Simulation summary

Experimentally, YBi2O4Cl (P4/mmm) has a volume of 16.46 Å³/atom (diffraction). At the GGA-PBE level, tetragonal YBi2O4Cl (space group P4/mmm) shows a volume of 17.5 Å^3/atom.
According to GGA-PBE, L12 Pd3Fe (space group Pm-3m) has a lowest zone-center optical phonon frequency (negative if imaginary) of 125.3 cm⁻¹.
At the GGA-PBEsol level, Mg2HgSeTe2 (space group I-4m2) shows an elastic-constant Debye temperature TD of 170.3 K.
In experiments on Ba2OI2 (Ibam), a = 7.492, b = 13.909, c = 6.747 Å (re-indexed published powder X-ray pattern, on the paper's own axes). According to GGA-PBE, orthorhombic Ba2OI2 (space group Ibam) ((001) plane strained biaxially by -0.75%) has a unit-cell parameter a of 7.702 angstrom, a length of lattice vector b of 13.93 angstrom, a cell parameter along the c axis of 6.898 angstrom, a D_calc of 4.885 g/cm3, an average nearest-neighbour interatomic distance of 2.964 angstrom and a shortest Ba–neighbor distance in the first coordination shell of 2.541 angstrom.
At the r2SCAN+D3(BJ) level, orthorhombic ScHO2 (space group Cmc21) (under an applied pressure of 2 GPa) (remark: doubtful) shows a conduction-band effective mass of 1.69 mₑ.
At the GGA-PBEsol level, monoclinic Pt4GeSi3 (space group Pm) (uniaxial strain ∥ [100]: -2%) shows an electronic DOS in a window of about ±0.2 eV centered on the Fermi energy of 0.239 states/eV per atom, an energy difference ΔE with respect to the unstrained lattice of 3.798 meV/atom and a uniaxial stress σ (positive in tension) of -3.878 GPa.
At the GGA-PBE level, tetragonal CoPtNi2Al4 (space group I4/mmm) ((001) plane strained biaxially by -0.5%) shows a perpendicular strain ε⊥ along the (001) normal of 0.715 %.
When unstrained ZnSiO3 (C2/c) is measured, the volume is 11.05 Å³/atom (diffraction). According to r²SCAN, monoclinic ZnSiO3 (space group C2/m) (uniaxial strain ∥ [010]: +1%) has a volume of 9.5 Å^3/atom.
According to r2SCAN+D3(BJ), trigonal In2GaSe2S2 (space group P3m1) (under an applied pressure of 2 GPa) has a dilatation ΔV/V of -4.505 %.
At the GGA-PBEsol level, tetragonal NaSnS2 (space group P4/mmm) shows a theoretical energy band gap of 0.00 eV.
According to GFN1-xTB (tight binding), InGaN2 (space group P3m1) (+1% biaxial strain in the (10-10) plane) (remark: without LO-TO splitting) has a highest Γ-point phonon frequency of 455 cm⁻¹.
According to MACE-MPA-0+D3(BJ) (machine-learned potential), InGaSe2 (space group P-6m2) has a ΔEf of -0.54 eV per atom.
According to r²SCAN, half-Heusler TaFeSb (space group F-43m) (remark: without LO-TO splitting) has a highest Γ-point phonon frequency of 275 cm⁻¹.
According to LDA, monoclinic Mg6O5S (space group P2/m) (uniaxial strain ∥ [010]: -0.75%) (remark: doubtful) has an orientationally averaged effective hole mass (harmonic average) of 0.534 mₑ.
According to PET-OMat-S (machine-learned potential), monoclinic CuPdOSe (space group Cm) has a volume of 14.9 Å^3/atom.
At the HSEsol level, fluorite-type CrO2 shows a theoretical energy band gap of 0.94 eV.
According to GGA-PBEsol, trigonal CoCu9Al2 (space group P-3m1) (under an applied pressure of 2.5 GPa) has a magnetization M of 0.12 Bohr magnetons per atom.
At the GGA-PBE level, TiSiN2O (space group Cm) shows a D_calc of 2.988 g/cm3, an average nearest-neighbour interatomic distance of 1.731 angstrom, a unit-cell parameter a of 5.368 angstrom, a length of lattice vector b of 9.615 angstrom, a cell parameter along the c axis of 5.240 angstrom and a lattice angle β of the conventional cell of 99.62 deg.
At the LAK level, VAl3N (space group Pm-3m) shows an electronic DOS in a window of about ±0.2 eV centered on the Fermi energy of 0.694 states/eV per atom, a spin polarization around the Fermi energy of -97.81 % and a maximum site-projected spin moment of 1.137 Bohr magnetons.
According to r²SCAN, hexagonal YMn3Nb3Ge6 (space group P6mm) has an electronic DOS in a window of about ±0.4 eV centered on the Fermi energy of 0.488 states/eV per atom, a spin polarization around the Fermi energy of 2.11 % and a maximum site-projected spin moment of 2.592 Bohr magnetons.
At the PBEsol0 level, orthorhombic Pb2SnSeTe2 (space group Imm2) shows a theoretical energy band gap of 1.10 eV.
According to GGA-PBEsol, Cu7Zn (space group P2/m) (-3% uniaxial strain along [100], other dimensions held) (remark: doubtful) has an energy difference ΔE with respect to the unstrained lattice of 8.960 meV/atom.
According to r²SCAN, B20 NiSi (space group P213) (remark: doubtful: the average over energy may be far from the value at the Fermi level itself, and can even change the other way) has an electronic DOS in a window of about ±0.2 eV centered on the Fermi energy of 0.321 states/eV per atom.
At the GGA-PBE level, monoclinic PdNi3Ge2Si2 (space group Pm) shows a unit-cell parameter a of 5.570 angstrom, a length of lattice vector b of 3.324 angstrom, a cell parameter along the c axis of 5.916 angstrom, a D_calc of 7.337 g/cm3, an average nearest-neighbour interatomic distance of 2.367 angstrom and a lattice angle β of the conventional cell of 90.07 deg.